1. Pd5Sr4Zn3 (P-6m2, no. 187), helium interstitial: r2SCAN meta-GGA single-atom helium binding energy in the host -1.16 eV, relaxation volume of one He interstitial 5.7 Å^3, He-induced change in net cell magnetic moment (one atom added) 0.00 μB
2. K4Zr5O12 (P-3m1): r2SCAN meta-GGA magnetic moment 0.00 μB per atom
3. BiHf(001) slab (P4/nmm, no. 129): r2SCAN+D4 work function φ 4.48 eV
4. Al24B7N32Ni (P1, no. 1): r2SCAN meta-GGA elastic shear modulus 124 GPa, elastic modulus 309 GPa
5. N2PtTi3 (P6_3/mmc, no. 194): r2SCAN meta-GGA atomic volume 11.6 Å3/atom
6. AlCoGa (Pnma, no. 62): r2SCAN meta-GGA E_f -0.26 eV/atom
7. η2-AlCu: r2SCAN+rVV10 atomic volume 13.6 Å3/atom; vs lab value: volume = 14.03 Å³/atom (diffraction)
8. Ni2Sc3(11-20) slab (R-3, no. 148), NM calculation: r2SCAN meta-GGA surface energy per unit area 1.38 J m⁻²